Computed values

- molybdenum tetrabromide (MoBr4) (C2/m, No. 12), +0.8% uniaxial strain along [001]: rVV10 cell volume per atom 27.6 Å³/atom
- PtY3Zn2 (P-3m1, No. 164): SevenNet-0 (machine-learned potential) cell volume per atom 22.3 Å³/atom
- Co3FeGe (Cmcm, No. 63), at 2 GPa: r2SCAN meta-GGA cell volume per atom 11.3 Å³/atom
- USiO4 (I41/amd): DFT (PBEsol) cell volume per atom 12.6 Å³/atom [experiment: volume = 12.77 Å³/atom (diffraction)]